First-principles data

Within optB86b-vdW, defect stannite HgIn₂Te₄ is found to have an a of 6.236 Å and a c lattice constant of 12.661 Å. Experiment gives it a = 6.186, c = 12.37 Å (defect stannite). Within vdW-DF3-opt2, hexagonal niobium disilicide is found to have an a of 4.802 Å and a c lattice constant of 6.602 Å. In the lab, it shows a = 4.785, c = 6.576 Å (CrSi2 type (C40), X-ray diffraction). OsSb2 (Pnnm) was studied in HSEsol, where its a equals 5.907 Å, its b equals 6.648 Å and its c lattice constant equals 3.182 Å. Experimentally, it has a = 5.941, b = 6.687, c = 3.211 Å (diffraction, on the paper's own axes). Within B3LYP, A15 Nb3Ge (Pm-3n) is found to have an a of 5.188 Å. When it is measured, a = 5.174 Å (A15, neutron-irradiated to 3.4e19 n/cm2, order parameter 0.46). Within DFT-PBEsol, BaGa2Ge2O8 (P21/c) is found to have an a of 8.745 Å, a b of 9.942 Å, a c lattice constant of 9.387 Å and a lattice angle β of 90.38 degrees. Within hybrid DFT (HSE06), Ca2AlTaO6 (P21/c) is found to have an a of 5.360 Å, a b of 5.423 Å, a c lattice constant of 9.297 Å and a lattice angle β of 125.08 degrees. Zn₂MoO₄(SeO₃) (P2₁) was studied in rVV10, where its a equals 5.208 Å, its b equals 8.406 Å, its c lattice constant equals 7.290 Å and its lattice angle β equals 98.96 degrees. Within r2SCAN+D4, CdCl2-type nickelous iodide (R-3m) is found to have an a of 3.939 Å and a c lattice constant of 19.931 Å. Experimentally, NiI2 (R-3m) has a = 3.892 Å (CdCl2 type). Within LAK, Cs2Hg3S4 (Ibam) is found to have an a of 6.398 Å, a b of 12.068 Å and a c lattice constant of 14.626 Å. In the lab, it shows a = 6.278, b = 11.601, c = 14.431 Å (293 K, diffraction, on the paper's own axes). Within rVV10, Na₃Li(SO₄)₂·6H₂O (R3c) is found to have an a of 8.400 Å and a c lattice constant of 30.077 Å. In experiments on it, a = 8.44, c = 30.19 Å. Within AM05, stannite-type CZGeSe is found to have an a of 5.569 Å and a c lattice constant of 11.125 Å. Measurements on it find a = 5.61, c = 11.047 Å (stannite, 300 K). RhSn₂ (I4/mcm) was studied in DFT (r2SCAN), where its a equals 6.433 Å and its c lattice constant equals 5.728 Å. Experimentally, it has a = 6.398, c = 5.643 Å (diffraction). monocalcium gallate (Pna2₁) was studied in DFT (r2SCAN), where its a equals 10.329 Å, its b equals 7.727 Å and its c lattice constant equals 9.133 Å. As measured, it has a = 10.189, b = 7.725, c = 9.032 Å (diffraction, on the paper's own axes). sursassite (Mn₂Al₃Si₃O₁₁(OH)₃) was studied in HSE06+D3 (remark: D3 may have made this false), where its a equals 8.575 Å, its b equals 5.710 Å, its c lattice constant equals 9.599 Å and its lattice angle β equals 109.08 degrees. Cs₂ZnGe₃S₈ (P2₁/c) was studied in hybrid DFT (HSE06) (remark: it relaxed far from the starting structure), where its a equals 7.379 Å, its b equals 17.098 Å, its c lattice constant equals 15.828 Å and its lattice angle β equals 122.03 degrees. Within r2SCAN+D4, perite (PbBiO₂Cl) is found to have an a of 5.631 Å, a b of 12.384 Å and a c lattice constant of 5.577 Å. As measured, PbBiO2Cl (Cmcm) has a = 5.627, b = 12.425, c = 5.575 Å (diffraction, on the paper's own axes).